* PdPtSi2 in Pmn21, -1.6% equibiaxial strain in (001): LDA maximum distance from Pt to its first-shell neighbors 2.887 Å, strain component in the direction normal to (001) 1.669 %
* Ni3Si in Pm-3m, +3.6% biaxial strain in the (111) plane: PBEsol unit-cell edge length a 3.519 Å, theoretical density 7.796 g/cm^3, mean nearest-neighbor separation 2.441 Å, shortest Ni nearest-neighbour distance 2.441 Å, maximum distance from Ni to its first-shell neighbors 2.535 Å, strain component in the direction normal to (111) -2.258 % [experiment: unstrained Ni3Si (Pm-3m): density = 7.87 g/cm³; unstrained Ni3Si (L1_2, Pm-3m): a = 3.5 Å]
* ReW3S4Se4 in P3m1, +2% equibiaxial strain in (0001): PBE+rVV10L DOS within ~0.4 eV of EF 0.257 states/eV per atom
* CoTi in Pm-3m, +0.75% equibiaxial strain in (001): LDA (remark: doubtful) total magnetic moment per atom 0.00 μB per atom
* Al3As2Sb in Cm: PET-OMAD-S (machine-learned potential) volume 24.9 Å^3/atom
* MoW2GeSi5 in Cm, under uniaxial strain of +3% in the [001] direction, other dimensions fixed: SevenNet-0 (machine-learned potential) strain energy Es 9.265 meV per atom, tension-positive uniaxial stress 6.849 GPa
* Sr2AlBiO6 in P4/mmm: PBEsol theoretical density 6.518 g/cm^3, mean nearest-neighbor separation 2.106 Å, unit-cell edge length a 4.029 Å, unit cell dimension c 7.961 Å, ⟨dNN⟩ (Bi site, 6-fold coordination) 2.033 Å
* Sc3In2N5 in I4/mmm, +2.25% uniaxial strain along [001]: LDA computed direct gap Eg,dir 0.478 eV
* α-Li2O, +1.6% equibiaxial strain in (111): MACE-MPA-0+D3(BJ) (machine-learned potential) volume 8.1 Å^3/atom [experiment: unstrained Li2O (Fm-3m): volume = 8.22 Å³/atom (diffraction)]
* Pt7Ni in P2/m, +2% biaxial strain in the (001) plane: MACE-MPA-0 (machine-learned potential) volume 15.5 Å^3/atom
* Ag2Y in P6/mmm: PBEsol (remark: without LO-TO splitting) highest-frequency Γ mode without LO–TO splitting 171 cm-1
* PtPd3Ge2Si2 in Amm2: PBEsol computed band gap 0.00 eV